DFT results

| crystal | symmetry | system | functional | remark | result | observed |
|---|---|---|---|---|---|---|
| Co<sub>5</sub>IrNi | Cmmm | (100) biaxial strain, ε = +1% | r2SCAN | doubtful | strain energy per atom 1.768 meV atom⁻¹; average in-plane stress (σ<sub>xx</sub> + σ<sub>yy</sub>)/2 (tensile > 0) 2.474 GPa | - |
| Fe<sub>7</sub>Pd<sub>3</sub> | C2/m | - | PET-OMat-S (machine-learned potential) | - | minimum optical phonon frequency ω<sub>min</sub> at the Γ point (imaginary modes negative) 56.65 cm^-1 | - |
| cubic antiperovskite Ca3GeO | Pm-3m | - | r2SCAN | - | volume per atom 21.0 Å³/atom | volume 21.14 Å³/atom (diffraction) |
| PSi<sub>2</sub>Te<sub>3</sub>Y<sub>6</sub> | C2/m | (001) biaxial strain, ε = +1% | PET-OMat-S (machine-learned potential) | - | volume per atom 27.2 Å³/atom | - |
| HgMg<sub>5</sub>SSe<sub>5</sub> | R3 | - | HSE06 | - | theoretical band-gap energy 2.79 eV | - |
| Ge<sub>3</sub>O<sub>8</sub>Zr | P-42m | - | SCAN+rVV10 | - | volume per atom 10.1 Å³/atom | - |
| AuCoO<sub>6</sub>Y<sub>2</sub> | R-3 | - | BEEF-vdW | doubtful | theoretical band-gap energy 0.28 eV | - |
| C<sub>6</sub>H<sub>3</sub>I<sub>3</sub> | P2<sub>1</sub>2<sub>1</sub>2<sub>1</sub> | under 4.5 GPa pressure | rev-vdW-DF2 | - | harmonic average of the effective mass of holes over crystal directions 1.068 mₑ | - |
| Ba<sub>2</sub>O<sub>6</sub>TaZr | Fm-3m | - | r2SCAN | - | volume per atom 14.3 Å³/atom | - |
| Ge<sub>6</sub>NbNi<sub>6</sub> | P6/mmm | - | r2SCAN | - | bulk elastic modulus 176 GPa | - |
| ordered AgGaS<sub>0.5</sub>Se<sub>1.5</sub> | P1 | P1-ordered, unlike-pair fraction 50% | PBEsol | - | N(E) within ~0.4 eV of E<sub>F</sub> 0.161 states/eV per atom; total-energy difference E − E(ordered C2) 120.0 meV atom⁻¹ | - |
| LaMnO<sub>6</sub>Sb | P312 | under 9 GPa pressure | HISS | - | electron effective mass m* 1.85 mₑ | - |
| GeInTe<sub>2</sub> | P4/mmm | - | SCAN | doubtful: it includes the strain energy of another functional's geometry | E<sub>form</sub> -0.15 eV/atom | - |
| C<sub>9</sub>H<sub>8</sub>BrNO<sub>2</sub> | P-1 | under 8 GPa pressure | HSE06+D3 | - | theoretical lowest direct band-gap energy E<sub>dir</sub> 2.217 eV; harmonic average of the effective mass of holes over crystal directions 0.748 mₑ | - |
| Ti2ZrMoSe8 | P2/m | - | LDA | - | theoretical band-gap energy 0.00 eV | - |
| ordered In<sub>0.8</sub>Ga<sub>0.2</sub>P | I-4 | - | vdW-DF-C09 | - | electron effective mass m* 0.05 mₑ | - |